DFT results

Compound & Symmetry & System & Method & Remark & Result & experiment \\
\hline
In$_{3}$GaAs$_{2}$Sb$_{2}$ & Pm & - & PBEsol & - & formation energy 0.00 eV/atom & - \\
MnNi$_{2}$Ge$_{2}$ & Cmcm & (0 0 1) face, 14.4 Å slab & PBE & doubtful & work function 4.50 eV & - \\
NaLi3H8N4 & I-4 & neutral Li vacancy (4-fold site), 32-atom cell & PBEsol & - & theoretical widest gap near the Fermi level 2.521 eV; theoretical gap between filled and empty levels 0.000 eV & - \\
MgIn2HfO6 & P-3m1 & (11-20) surface, 3.5 Å film & r2SCAN & - & ionization energy 6.38 eV & - \\
Pd4ZnAl & Pmn21 & - & PBE & - & density of states within about 0.4 eV of the Fermi level 0.333 states/eV per atom & - \\
In$_{4}$BP$_{5}$ & Cm & - & r2SCAN & - & lattice constant a 13.12 Å; lattice constant b 3.960 Å; lattice constant c 9.784 Å; density 4.638 g/cm³; mean distance to the nearest neighbour 2.330 Å; β of the conventional cell 118.3 ° & - \\
AlCu & R$\bar{3}$m & Al$_{\mathrm{Cu}}^{0}$ center, simulation box of 32 atoms & PBEsol & - & density of states within about 0.4 eV of the Fermi level 0.313 states/eV per atom & - \\
TaW & Cmmm & - & r2SCAN & - & formation energy -0.06 eV/atom & - \\
rock-salt TiN & Fm-3m & B substituting for N, 1 in 16 & PBE & - & density of states within about 0.4 eV of the Fermi level 0.418 states/eV per atom & - \\
InSbTe$_{3}$ & Cc & (0 1 0) face, 8.2 Å slab & PBE & - & mean distance to the nearest neighbour 2.801 Å; distance between the film's outermost nuclei 7.462 Å; shortest distance between two atoms 2.714 Å & - \\
CuAl2-type Ta$_{2}$Ni & - & - & PBE & - & volume 15.7 Å³/atom & volume 15.69 Å³/atom (diffraction) \\
YSbI$_{6}$ & R3 & ultrathin sheet, 1-layer-thick film & HSE06@PBE & - & theoretical smallest direct gap 3.478 eV & - \\